{"compound": "orthorhombic CsRbTlBi", "space_group": "Imm2, no. 44", "method": "r2SCAN meta-GGA", "a-axis length [Å]": 4.804, "lattice constant b [Å]": 6.359, "lattice constant c [Å]": 11.89, "ρ [g/cm^3]": 5.776, "nearest-neighbor distance averaged over all atoms [Å]": 3.483, "shortest interatomic distance [Å]": 3.080}
{"compound": "4H-cadmium bromide", "observed": "a = 3.985, c = 12.561 Å (4-layer polytype, single crystal, single-crystal X-ray diffraction); CdBr2 (hexagonal): density 5.192 g/cm³", "method": "HSE06+D3", "a-axis length [Å]": 4.021, "lattice constant c [Å]": 12.84, "ρ [g/cm^3]": 5.028, "nearest-neighbor distance averaged over all atoms [Å]": 2.792, "average interlayer spacing [Å]": 6.422}
{"compound": "orthorhombic Sc3InN4", "space_group": "Cmmm, no. 65", "method": "r2SCAN meta-GGA", "a-axis length [Å]": 6.415, "lattice constant b [Å]": 12.86, "lattice constant c [Å]": 4.543}
{"compound": "tetragonal YNi4As2", "space_group": "P42/mnm, no. 136", "method": "r2SCAN meta-GGA", "a-axis length [Å]": 7.213, "lattice constant c [Å]": 3.732}